First-principles data

formula  symmetry  method  remark  result  experiment
Na2BO2(OH)  Pnma  GW (G₀W₀@r²SCAN)  -  calculated smallest direct band-gap energy Eg,dir 7.63 eV; quasiparticle weight at the valence band maximum 0.81; CBM quasiparticle weight Z 0.88  -
Tl2InAlTe4  C2  r²SCAN+rVV10  -  average net Bader charge per Tl atom 0.48 e; average net Bader charge per In atom 0.82 e; average net Bader charge per Al atom 1.97 e; average net Bader charge per Te atom -0.94 e  -
CaPt7Bi2P2  I4/mmm  r2SCAN  -  450 nm reflectance 59 %; 550 nm reflectance 60 %; 633 nm reflectance 57 %; 650 nm reflectance 58 %  -
orthorhombic holmium orthoferrite  -  r²SCAN+U  -  elastic stiffness C44 88.9 GPa; elastic stiffness C55 87.0 GPa; elastic stiffness C66 122 GPa  -
Li2CeSc2Se6  C2/m  r²SCAN + spin-orbit coupling  -  valence-band spin splitting 0.00 meV; α (VB spin splitting) 0.00 eV Å; magnitude of the conduction-band spin splitting 0.00 meV; linear spin-splitting coefficient of the conduction band 0.00 eV Å  -
Rb2Li2NpTe4  C2/m  r²SCAN+rVV10  -  net spin moment 0.00 μ_B/atom  -
W3Te4  R-3  r²SCAN+rVV10  metallic, and in good metals electrons carry most of the heat  bulk modulus divided by modulus of rigidity 2.40; longitudinal sound velocity 2.64 km s⁻¹; transverse wave speed cT 1.36 km s⁻¹; Debye velocity 1.53 km s⁻¹; Debye characteristic temperature 154 K; κ_min 0.34 W/m·K  -
RbRa2BiO5  Immm  r2SCAN  -  Rb 4p orbital occupancy per atom 6.0; occupied Rb 4p band center relative to the valence band maximum -9.85 eV; Bi 6s orbital occupancy per atom 1.0; occupied Bi 6s band center relative to the valence band maximum -8.25 eV; Bi 6p orbital occupancy per atom 1.1; occupied Bi 6p band center relative to the valence band maximum -3.27 eV  -
Cd2As3At  C2/c  r²SCAN+rVV10  -  average net Bader charge per Cd atom 0.60 e; average net Bader charge per As atom -0.25 e; average net Bader charge per At atom -0.45 e  -
LaZr4N6  Cmcm  r2SCAN  -  V/N 13.3 Å³ per atom  -
Ag6Au2In  C2/c  r2SCAN  -  shortest Ag–Ag bond length 2.76 Å; minimum Au–In interatomic distance 2.81 Å  -
Ti8Nb2CrSb5  I422  r2SCAN  -  modulus of elasticity in shear 63.4 GPa; modulus of elasticity 162 GPa; Poisson ratio 0.28; mass density 6.96 g/cm^3; K 122 GPa; universal anisotropy index (5G_V/GR + KV/KR − 6) 0.37  -
Ca2Pt3InGe4  P-4m2  r2SCAN  -  real part of the relative permittivity at 633 nm -3.0; ε2 at 633 nm 11  -
Rb2Cr2O7 (rubidium dichromate)  P-1  r2SCAN  -  E(VB) − E(VB−1) 0.01 eV  -
Nb6VSn  Cmmm  r2SCAN  -  density of states at the Fermi energy 0.84 per eV per atom  -
beta-zinc diphosphide  P21/c  HSE06  -  calculated electronic band gap 1.44 eV  band gap 1.6 eV (a direct gap, at an unstated temperature, from exciton absorption spectra)
Na2CdZn2O4  C2/m  r2SCAN  -  heat of formation -1.49 eV atom⁻¹  -
Mg3ZnAl  C2/m  r2SCAN  -  elastic stiffness C11 73.2 GPa; elastic stiffness C12 32.2 GPa; elastic stiffness C13 45.9 GPa; elastic stiffness C22 99.3 GPa; elastic stiffness C23 26.1 GPa; elastic stiffness C33 69.8 GPa  -
MnPaBr6  R-3  r²SCAN+U+rVV10  -  V/N 31.0 Å³ per atom  -
Tl2IrBr2Cl4  C2/m  HSE06  -  calculated smallest direct band-gap energy Eg,dir 0.87 eV  -
LaBi3S6  P21/m  r²SCAN+rVV10  -  E(VB) − E(VB−1) 0.00 eV  -
Mo2(PO4)3  P1  HSE06  -  largest unsigned sphere-projected magnetic moment among molybdenum sites 1.09 μ_B  -
YHfPt6  P4/mmm  r2SCAN  -  elastic stiffness C11 303 GPa; elastic stiffness C12 170 GPa; elastic stiffness C13 169 GPa; elastic stiffness C33 300 GPa; elastic stiffness C44 113 GPa; elastic stiffness C66 117 GPa  -
NbVB4  Immm  r2SCAN  -  average net Bader charge per Nb atom 1.47 e; average net Bader charge per V atom 1.28 e; average net Bader charge per B atom -0.69 e  -